BaPtZn4 in Pmma, V_{Ba}×, 24-atom cell, from the pure elements
functional: DFT-LDA
remark: doubtful: it includes the strain energy of another functional's geometry
energy of formation: 4.07 eV

LaRhPtAl2 in P4/nmm
functional: vdW-DF3-opt1
remark: doubtful: it includes the strain energy of another functional's geometry
enthalpy of formation: -1.05 eV/atom

tetragonal In2S3, Se_{S} (site 1 of 3), 1 in 24
functional: DD-RSH-CAM
theoretical max. energy gap near EF: 1.946 eV
theoretical electronic gap between occupied and empty levels: 1.946 eV
observed: undoped In2S3 (I41/amd): band gap 2.12 eV (powder, optical characterisation)

CaHf3N4 in P63/mmc, V_{Ca}×, 48-atom cell, from the pure elements
functional: DFT (r2SCAN)
energy of formation: 1.83 eV

Zr2ZnAl in Amm2
functional: DFT (PBEsol)
lowest optical phonon frequency at Γ (imaginary shown as negative): 117.5 1/cm

Cr2MoVN4 in P-6m2
functional: MACE-MPA-0 (machine-learned potential)
enthalpy of formation: -0.60 eV/atom

Pd6NiAg in P4/mmm
functional: DFT (r2SCAN)
electronic DOS in a window of about ±0.4 eV centered on the Fermi energy: 1.045 states/eV per atom
DOS spin polarization near EF: -40.61 %
highest spin magnetic moment among all atomic sites: 1.056 Bohr magnetons

Se in Cmcm, (110) facet, 8.7 Å film
functional: DFT (PBEsol)
remark: doubtful
electron work function: 4.78 eV
observed: Se (grey, P3121): work function 5.9 eV

W2Mo3S10 in Cm, sheet, 2 layers
functional: rVV10
remark: doubtful
valence band maximum below the vacuum level: 5.56 eV

SrPt2CuSi2 in P-3m1, (10-10) facet, 10.8 Å film
functional: DFT (PBEsol)
electron work function: 4.58 eV

RbLiTe in P4/nmm
functional: DFT (PBEsol)
theoretical max. energy gap near EF: 2.291 eV
theoretical electronic gap between occupied and empty levels: 2.291 eV

NiAg2Cu4 in R3m
functional: r2SCAN+rVV10
electronic DOS in a window of about ±0.2 eV centered on the Fermi energy: 0.438 states/eV per atom

MgCd2S3 in P3m1
functional: DFT (r2SCAN)
theoretical max. energy gap near EF: 2.052 eV
theoretical electronic gap between occupied and empty levels: 2.052 eV

LaYGa2Al2 in P-3m1, V_{Al}×, 24-atom cell
functional: DFT (r2SCAN)
avg. 1NN radial relaxation around the defect (+ outward, − inward): -0.090 angstrom
displacement d_max of the most displaced host atom: 0.090 angstrom

GeO2 in Pnma
functional: HSE12
theoretical Eg^dir: 5.656 eV
observed: GeO2 (rutile, P42/mnm): band gap 4.68 eV

Mn2Au3 in Fmmm, Mn_{Au}× (14-fold site), 30-atom cell
functional: hybrid DFT (HSE06)
electronic DOS in a window of about ±0.4 eV centered on the Fermi energy: 0.277 states/eV per atom
DOS spin polarization near EF: -2.82 %
total spin moment per cell: 4.635 Bohr magnetons
highest spin magnetic moment among all atomic sites: 4.460 Bohr magnetons

Au2Ag7Ga2 in C2/m, (110) facet, 4.6 Å film
functional: DFT (r2SCAN)
theoretical energy gap: 0.00 eV

MgAg2Cu in I4/mmm
functional: EAM (force field)
remark: without LO-TO splitting
top zone-centre optical mode: 317 1/cm

Li2FeBr4 in Cmmm, Ga substituting for Fe, 1 in 4
functional: DFT (PBEsol)
total spin moment per cell: 11 Bohr magnetons
highest spin magnetic moment among all atomic sites: 3.409 Bohr magnetons

MnBiNbO5 in P1, Sb_{Bi}, 1 in 4
functional: hybrid DFT (HSE06)
theoretical max. energy gap near EF: 3.915 eV
theoretical electronic gap between occupied and empty levels: 3.915 eV
total spin moment per cell: 0.000 Bohr magnetons
highest spin magnetic moment among all atomic sites: 4.385 Bohr magnetons

Cr6AlP in Pm-3, Bi substituting for P, 1 in 4
functional: optB88-vdW+U
electronic DOS in a window of about ±0.4 eV centered on the Fermi energy: 0.726 states/eV per atom

YCoSb2 in P4/nmm, (101) surface, 7.8 Å film
functional: hybrid DFT (HSE06)
electronic DOS in a window of about ±0.2 eV centered on the Fermi energy: 0.234 states/eV per atom
DOS spin polarization near EF: -16.60 %
highest spin magnetic moment among all atomic sites: 1.781 Bohr magnetons

Y2IrGe, (010) film, about 8 Å thick (on the ordered crystal's own axes), with Co for the outermost Ir
functional: DFT (r2SCAN)
electron work function: 3.42 eV

PtSiS in Pca21, (100) facet, 5.8 Å film
functional: hybrid DFT (HSE06)
remark: doubtful: it includes the strain energy of another functional's geometry
surface energy per unit area: 0.50 J m⁻²